Calculated properties

When CoNiAl (F$\bar{4}$3m, cubic) is calculated with DFT (PBEsol), the heat of formation is 0.05 eV/atom.
We ran DFT (PBE) on Ru3Pd2Ge2Si3 (Cmmm) and found that its near-Fermi-level density of states (DOS, window half-width ≈ 0.2 eV) is 0.325 states/eV per atom.
When AuAlCl$_{4}$ (C2/m, monoclinic) is calculated with SevenNet-0 (machine-learned potential) (remark: doubtful: it includes the strain energy of another functional's geometry), the heat of formation is -0.96 eV/atom.
We ran MACE-MPA-0 (machine-learned potential) on In$_{3}$PSb$_{2}$ (I$\bar{4}$m2, tetragonal) and found that its K$_{0}$ is 47 GPa.
When BiSbTe$_{3}$ (P2$_{1}$/m, monoclinic) is calculated with PBE+D3(BJ), the d$_{min}$(Te–first shell) is 2.939 Å and the longest Te bond length in the first coordination shell is 3.226 Å.
We ran PET-MAD-S 1.6 (machine-learned potential) on ordered Mg$_{0.5}$Zn$_{0.5}$Te (P$\bar{4}$m2, tetragonal) (+3% biaxial strain in the (001) plane) and found that its atomic volume is 31.7 Å³/atom.
We ran SCAN on SrIn$_{2}$ (P6/mmm, hexagonal) and found that its near-Fermi-level density of states (DOS, window half-width ≈ 0.2 eV) is 0.506 states/eV per atom.
When Ge (diamond cubic, Fd-3m) is measured, the bulk modulus is 77 GPa. We ran GFN1-xTB (tight binding) on lonsdaleite Ge and found that its K$_{0}$ is 70 GPa.
We ran DFT (PBE) on KAu$_{3}$NI (P3m1, trigonal) (remark: doubtful) and found that its near-Fermi-level density of states (DOS, window half-width ≈ 0.2 eV) is 0.050 states/eV per atom.
When nickeline (NiAs) (P63/mmc) is calculated with DFT-LDA, the near-Fermi-level density of states (DOS, window half-width ≈ 0.2 eV) is 0.609 states/eV per atom and the mean Fermi velocity ⟨v$_{F}$⟩ is 5.248 10⁵ m/s.
We ran SevenNet-l3i5 (machine-learned potential) on Ba$_{2}$InNbO$_{6}$ (P4/mmm, tetragonal) (remark: without LO-TO splitting) and found that its maximum zone-center phonon frequency (no LO-TO splitting) is 712 cm^-1.
We ran DFT (PBE) on Ti$_{2}$Ag (I4/mmm, tetragonal) and found that its near-Fermi-level density of states (DOS, window half-width ≈ 0.2 eV) is 0.759 states/eV per atom and its mean Fermi velocity ⟨v$_{F}$⟩ is 3.138 10⁵ m/s.
When Sm$_{2}$Co$_{12}$Ni$_{9}$B$_{6}$ (Fm$\bar{3}$m, cubic) is calculated with DFT (PBE), the atomic volume is 10.6 Å³/atom.
We ran SevenNet-0 (machine-learned potential) on SrCaTa$_{2}$O$_{6}$ (Amm2, orthorhombic) and found that its lowest zone-center optical phonon frequency (negative if imaginary) is 66.12 cm^-1.
We ran rev-vdW-DF2 on Zr3Si3C4Ge2 (P3m1) and found that its atomic volume is 15.9 Å³/atom.
When ordered Si$_{0.5}$Sn$_{0.5}$O$_{2}$ (Cmmm, orthorhombic) is calculated with DFT (PBE), the low-frequency dielectric constant is 14.0.
We ran DFT (PBE) on MnVO$_{4}$ (P2$_{1}$/c, monoclinic) and found that its d$_{min}$(O–first shell) is 1.873 Å and its longest O bond length in the first coordination shell is 1.985 Å.
When ordered W$_{0.25}$Mo$_{0.75}$S$_{2}$ (Cm, monoclinic) is calculated with rev-vdW-DF2, the hole effective mass (harmonic mean over directions) is 0.681 m0.
When BeHg$_{2}$Cd$_{2}$Te$_{5}$ (R3m, rhombohedral) is calculated with PET-OMAD-S (machine-learned potential), the K$_{0}$ is 43 GPa.
When Zn$_{4}$GeSiO$_{8}$ (I$\bar{4}$, tetragonal) (+1.5% uniaxial strain along [001]) is calculated with SevenNet-l3i5+D3(BJ) (machine-learned potential), the strain energy is 0.610 meV per atom and the σ$_{uniaxial}$ (tensile > 0) is 1.109 GPa.
We ran r2SCAN meta-GGA on ordered Ge$_{0.5}$Si$_{0.5}$O$_{2}$ (P2$_{1}$2$_{1}$2, orthorhombic) (at 2 GPa) and found that its theoretical VBM–CBM gap is 3.70 eV.
We ran DFT (PBEsol) on Ag2Ni3SbO8 (R-3m) and found that its magnetic moment per atom is 0.21 μB/atom.
When Pb8S7Se (P2/m) is calculated with r2SCAN meta-GGA, the atomic volume is 27.0 Å³/atom.
We ran DFT (PBEsol) on ScNbSi2 (Amm2) (on the lattice of ScNbGe2) and found that its near-Fermi-level density of states (DOS, window half-width ≈ 0.2 eV) is 0.624 states/eV per atom and its mean Fermi velocity ⟨v$_{F}$⟩ is 3.544 10⁵ m/s.